Simulation summary

orthorhombic AuInNiPd [Pmmm, #47] was studied in DFT-PBEsol (remark: without LO-TO splitting), where its highest zone-center phonon frequency equals 205 cm⁻¹.
Within DFT (r2SCAN), tetragonal Ag<sub>2</sub>GeHgS<sub>4</sub> [I-4, #82] is found to have a lowest optical phonon at the zone centre (negative if imaginary) of 16.93 cm⁻¹.
Within BEEF-vdW, La6BiSe12 [R-3] is found to have a calculated band gap of 0.0 eV.
trigonal NaRhS<sub>2</sub> [P-3m1, #164] (uniaxial strain ε = +1% along [11-20]) was studied in WC, where its calculated band gap equals 0.8 eV.
Within hybrid DFT (HSE06), tetragonal NbPd<sub>4</sub> [I4/m, #87] (-1.5% biaxial strain in (001), no Poisson relaxation) (remark: without LO-TO splitting) is found to have a highest zone-center phonon frequency of 218 cm⁻¹.
Within DFT (r2SCAN), cubic HfNi<sub>3</sub> [Pm-3m, #221] is found to have a mean Fermi velocity of 2.055 10⁵ m/s.
cubic Cu<sub>4</sub>PdSc [F-43m, #216] was studied in DFT-PBEsol, where its bulk modulus equals 153 GPa.
Ba2MgMoO6 [Fm-3m] was studied in MACE-MPA-0 (machine-learned potential), where its volume equals 14 Å³ per atom.
Within DFT (LDA), Ti4CuAg [P4/mmm] (on the lattice of Ti4AuAg) is found to have a density of states within about 0.2 eV of the Fermi level of 0.707 states/eV per atom.
cubic AuGaLaMg [F-43m, #216] was studied in PET-OMat-S (machine-learned potential), where its longitudinal speed of sound in a polycrystal equals 3.123 km/s, its transverse speed of sound in a polycrystal equals 1.202 km/s and its elastic Debye temperature equals 142.6 K.
Within SCAN+rVV10, tetragonal GeHfZn<sub>2</sub> [P4/mmm, #123] is found to have a formation energy of -0.4 eV per atom.
Within PET-OMAD-S+D3(BJ) (machine-learned potential), tetragonal Al<sub>2</sub>GaIn<sub>3</sub>P<sub>6</sub> [P-4m2, #115] is found to have a shear modulus (Hill average) of 33.58 GPa, a Young's modulus (Hill average) of 88.09 GPa, an elastic constant C11 of 132.1 GPa, an elastic constant C12 of 38.57 GPa, an elastic constant C13 of 63.01 GPa and an elastic constant C33 of 107.8 GPa.
orthorhombic ordered RhSn<sub>1.5</sub>Si<sub>0.5</sub> [Fmm2, #42] was studied in DFT (r2SCAN), where its formation energy equals -0.3 eV per atom.
BaCuSiGe2 [I4mm] was studied in hybrid DFT (HSE06), where its calculated band gap equals 0.0 eV.
V3B4 [Immm] (-1% uniaxial strain along [100]) was studied in DFT (r2SCAN), where its lattice constant a equals 2.938 Å, its lattice constant b equals 3.033 Å, its lattice constant c equals 13.17 Å, its density equals 5.549 g/cm³, its mean distance to the nearest neighbour equals 1.948 Å and its shortest distance from V to its first shell of neighbours equals 2.209 Å. As measured, V3B4 (Immm) has a = 2.986, b = 3.03, c = 13.18 Å (diffraction, on the paper's own axes). As measured, unstrained V3B4 (Immm) has a density of 5.46 g/cm³ (X-ray).
Within B3PW91, orthorhombic CO<sub>3</sub>Sr [Imm2, #44] is found to have a calculated band gap of 6.7 eV.
Within MS-PBEl, hexagonal AsCa<sub>2</sub>Cu<sub>2</sub>Sb [P-6m2, #187] (+1.2% isotropic strain within the (10-10) plane) is found to have a volume of 22 Å³ per atom.
Within DFT (r2SCAN), monoclinic Al<sub>3</sub>BN<sub>2</sub>P<sub>2</sub> [Pm, #6] is found to have a volume of 13 Å³ per atom.
tetragonal CLa<sub>3</sub>Sn [I4mm, #107] was studied in hybrid DFT (HSE06) (remark: doubtful: it includes the strain energy of another functional's geometry), where its formation energy equals -0.3 eV per atom.
CaMg2Ag2 [I4/mmm] was studied in hybrid DFT (HSE06), where its density of states within about 0.2 eV of the Fermi level equals 0.408 states/eV per atom.
WGeSi [P-62m] was studied in hybrid DFT (HSE06) (remark: without LO-TO splitting), where its highest zone-center phonon frequency equals 401 cm⁻¹.
orthorhombic Nb<sub>6</sub>VZr<sub>5</sub> [Imm2, #44] was studied in DFT (r2SCAN), where its formation energy equals 0.1 eV per atom.
Within HSE06+D3, Se2S [C2] (+1% biaxial strain in the (010) plane) is found to have a calculated band gap of 2.5 eV.
rhombohedral Br<sub>6</sub>CdSi [R-3, #148] was studied in SG4, where its mean electron effective mass equals 0.30 electron masses.
Within DFT (LDA), tetragonal SZr [P4/nmm, #129] (+2% isotropic strain within the (001) plane) is found to have a density of states within about 0.2 eV of the Fermi level of 0.615 states/eV per atom and a mean in-plane stress, positive in tension of 5.680 GPa.
Within DFT (r2SCAN), tetragonal ordered AlP<sub>0.75</sub>As<sub>0.25</sub> [P-4m2, #115] (+2% biaxial strain in (001), no Poisson relaxation) is found to have a mean distance to the nearest neighbour of 2.416 Å, a shortest distance from P to its first shell of neighbours of 2.409 Å and a longest distance from P to its first shell of neighbours of 2.410 Å.
Within PBEsol+U, trigonal F<sub>6</sub>MoSr [P312, #149] is found to have a largest spin moment on one atom of 1.281 μB.
cubic HgPd<sub>7</sub> [Fm-3m, #225] was studied in PET-MAD-S 1.6 (machine-learned potential), where its longitudinal speed of sound in a polycrystal equals 4.127 km/s, its transverse speed of sound in a polycrystal equals 1.833 km/s and its elastic Debye temperature equals 247.0 K.
Within PET-OMat-S (machine-learned potential), orthorhombic Hf<sub>6</sub>In<sub>3</sub>Nb<sub>2</sub>W [Cmmm, #65] (remark: without LO-TO splitting) is found to have a highest zone-center phonon frequency of 182 cm⁻¹.
GaAlAsSb [P3m1] (-3.6% biaxial strain in the (0001) plane, other dimensions held) was studied in DFT-PBEsol, where its energy relative to the unstrained cell equals 36.01 meV/atom and its mean in-plane stress, positive in tension equals -6.513 GPa.
monoclinic BrC<sub>2</sub>N<sub>2</sub>Rb [C2/m, #12] was studied in DSH, where its calculated smallest direct gap equals 9.520 eV.
Within GW (G₀W₀@r2SCAN), tetragonal Al<sub>2</sub>CS [P-4m2, #115] (under an applied pressure of 6 GPa) is found to have a calculated smallest direct gap of 2.508 eV.